At the HSEsol level, a (100) slab of Be1 Cd3 S4 (I4̄2m) (11.2 Å film) shows a CBM depth below vacuum of 5.11 eV.
According to hybrid DFT (HSE06), a (112̄0) slab of As2 Hg1 K2 Na2 (R3̄m) (10.6 Å film) has a CBM depth below vacuum of 2.34 eV.
According to WC, the (100) surface of HgZn4Te5 (I-4m2) (6.5 Å film) has a CBM depth below vacuum of 3.43 eV.
According to EV93, a (010) slab of monoclinic ruthenium tetraphosphide (11.6 Å film) has a CBM depth below vacuum of 4.46 eV.
According to DFT-PBEsol, a (112̄0) slab of silver monochloride (R3m) (8.4 Å film) has a CBM depth below vacuum of 4.82 eV. In experiments on AgCl (Fm-3m), the electron affinity is 3 eV.
At the optB86b-vdW level, a (100) slab of Bi1 Ca1 I1 O2 (I4mm) (4.0 Å film) shows a CBM depth below vacuum of 3.17 eV.
According to hybrid DFT (HSE06), the (010) surface of Sc2Ga3AlN6 (Cmmm) (6.4 Å film) has a CBM depth below vacuum of 3.11 eV.
At the DFT-PBEsol level, a (100) slab of Br2 Cl4 Cs2 Hf1 (C2/m) (12.7 Å film) shows a CBM depth below vacuum of 2.39 eV.
At the DFT (LDA) level, an atomically thin sheet of bismuth thiobromide (P2₁/m) (2 layers) shows a CBM depth below vacuum of 5.58 eV.
At the rVV10 level, a (001) slab of lithium cadmium borate (P1̄) (11.0 Å film) shows a CBM depth below vacuum of 3.51 eV.
According to hybrid DFT (HSE06), a (112̄0) slab of Bi1 Ir2 O6 (P3̄1m) (10.6 Å film) (remark: not the ground state; doubtful) has a CBM depth below vacuum of 5.56 eV.
According to DFT-PBEsol, the (100) surface of Ca2CdAsBi (Cmc21) (6.7 Å film) has a CBM depth below vacuum of 3.89 eV.
At the hybrid DFT (HSE06) level, a (100) slab of Ag1 F1 Po1 Ra1 (P4/nmm) (7.0 Å film) shows a CBM depth below vacuum of 2.32 eV.
At the mBEEF level, a (101̄0) slab of Cd3 S1 Se1 Te1 (P6₃mc) (7.5 Å film) shows a CBM depth below vacuum of 4.19 eV.
According to DFT (LDA), a (112̄0) slab of Ba1 I1 Sb1 Sr1 (R3m) (9.8 Å film) has a CBM depth below vacuum of 1.98 eV.
At the AM05 level, a (100) slab of F8 Si1 Zn2 (C2/m) (8.7 Å film) shows a CBM depth below vacuum of 3.76 eV.
According to DFT-PBEsol, a (112̄0) slab of Cs2 F6 Pb1 (P3̄m1) (12.8 Å film) has a CBM depth below vacuum of 4.71 eV.
According to hybrid DFT (HSE06), an atomically thin sheet of Br6 Cd1 Mn2 has a CBM depth below vacuum of 3.27 eV.
At the hybrid DFT (HSE06) level, a (100) slab of Hg2 Mg1 S3 (Cmc2₁) (6.1 Å film) shows a CBM depth below vacuum of 3.72 eV.
At the HLE17 level, a (010) slab of cadmium(II) telluride (Pbca) (4.6 Å film) shows a CBM depth below vacuum of 4.17 eV. Experimentally, CdTe (F-43m) has an electron affinity of 4.28 eV.
According to HISS, a (112̄0) slab of Hg3 Mg1 Se1 Te3 (R3m) (6.8 Å film) has a CBM depth below vacuum of 3.90 eV.
At the DFT-PBEsol level, a (112̄0) slab of Cu1 Sb1 Yb1 (P6₃mc) (8.9 Å film) (remark: 4f levels left out) shows a CBM depth below vacuum of 3.38 eV.
At the DFT (LDA) level, a (001) slab of Ge1 O4 Si1 (P4̄2₁m) (11.2 Å film) shows a CBM depth below vacuum of 5.64 eV.
According to SG4, a (010) slab of As1 In4 N1 P2 (Cm) (10.1 Å film) has a CBM depth below vacuum of 4.36 eV.
According to DFT-PBEsol, a (112̄0) slab of Al2 In3 N2 P3 (R3m) (7.6 Å film) has a CBM depth below vacuum of 4.55 eV.
At the hybrid DFT (HSE06) level, a (100) slab of As1 Ga5 P2 Sb2 (Imm2) (8.1 Å film) shows a CBM depth below vacuum of 3.84 eV.
At the HSEsol level, a (010) slab of double perovskite In₂MnNiO₆ (5.3 Å film) shows a CBM depth below vacuum of 4.74 eV.
According to DFT (r2SCAN), the (11-20) surface of BaCdOPo (P63mc) (11.1 Å film) has a CBM depth below vacuum of 2.71 eV.
At the DFT-PBEsol level, a (100) slab of Ga1 Ni1 O3 (R3̄) (8.2 Å film) shows a CBM depth below vacuum of 6.79 eV.
According to hybrid DFT (HSE06), the (11-20) surface of MgCd4Se2Te3 (R3m) (6.7 Å film) has a CBM depth below vacuum of 3.61 eV.
According to r²SCAN+rVV10, a sheet of BiInSb2Te6 (Pm) (2 layers) (remark: doubtful) has a CBM depth below vacuum of 4.83 eV.
According to hybrid DFT (HSE06), an atomically thin sheet of S4 Te1 Zr1 has a CBM depth below vacuum of 4.67 eV.